DFT results

| formula | symmetry | case | functional | remark | result | experiment |
|---|---|---|---|---|---|---|
| SnO2 | Fd-3m | - | LDA | - | v$_{L}$ (polycrystal) 5.403 km s⁻¹; polycrystalline shear wave velocity 3.143 km s⁻¹; θ$_{D}$^el 422.8 K | SnO2 (P42/mnm): transverse speed of sound 3.809 km/s (single crystal, Voigt-Reuss-Hill average of ultrasonic elastic constants); SnO2 (rutile, P42/mnm): longitudinal speed of sound 6.91 km/s (polycrystal), Debye temperature 554.8 K (298 K, from elastic constants, Hill average of measured single-crystal constants) |
| AlTi$_{2}$N | P6$_{3}$/mmc | - | BLYP | - | electronic density of states near the Fermi level (within about 0.4 eV) 0.453 states/eV per atom | - |
| CdSiP$_{2}$ | I$\bar{4}$2d | Cd-site Na (NaCd), sublattice concentration 1/8 | r2SCAN+D3(BJ)-ATM | - | energy of substitution 1.08 eV | - |
| Mn$_{2}$TiO$_{6}$ | P$\bar{3}$1m | - | EV93 | not the ground state | hole effective mass (harmonic mean over directions) 1.281 m0; largest single-site spin moment (m$_{max}$) 2.724 μ_B | - |
| Cs$_{2}$BrClF$_{2}$ | I4mm | neutral F vacancy (VF) (next to 1 Cl and 5 Cs), 30-atom host supercell | r²SCAN | - | cell spin magnetic moment 1 μ_B; largest single-site spin moment (m$_{max}$) 0.555 μ_B | - |
| CrLuO$_{4}$ | I4$_{1}$/amd | (110) face, film 4.9 angstroms in thickness | r²SCAN | - | conduction band minimum below the vacuum level 5.19 eV | - |
| Zn$_{8}$SSe$_{4}$Te$_{3}$ | Pm | neutral Zn vacancy (VZn) (site 6 of 8), 32-atom cell, chemical potentials of the pure elements | r²SCAN | doubtful | E$_{f}$ 3.14 eV | - |
| Ga$_{4}$InP$_{4}$Sb | Imm2 | (100) face, film 4.0 angstroms in thickness | GGA-PBEsol | - | calculated minimum direct energy gap 1.496 eV | - |
| alpha-ZrSi | Pnma | (110) face, film 8.3 angstroms in thickness | LDA | doubtful: it includes the strain energy of another functional's geometry | specific surface energy 2.16 J m-2 | - |
| Y4RuCu2Zn | R-3m | - | GGA-PBEsol | - | single-crystal elastic constant C33 146.8 GPa; single-crystal elastic constant C44 34.21 GPa; VRH Poisson's ratio 0.310; v$_{L}$ (polycrystal) 4.474 km s⁻¹; polycrystalline shear wave velocity 2.346 km s⁻¹; θ$_{D}$^el 286.7 K | - |
| CuPd$_{2}$ | I4/mmm | Cu-site Fe (FeCu), sublattice concentration 1/9 | GGA-PBEsol | - | electronic density of states near the Fermi level (within about 0.4 eV) 1.045 states/eV per atom; electron spin polarization in an energy window around E$_{F}$ -6.69 %; largest single-site spin moment (m$_{max}$) 3.332 μ_B | - |
| Ga$_{2}$TeS | Cm | neutral Ga on the S site (GaS) (site 3 of 3), 36-atom cell, chemical potentials of the pure elements | HSE06+D3(BJ) | doubtful: it includes the strain energy of another functional's geometry | E$_{f}$ 3.61 eV | - |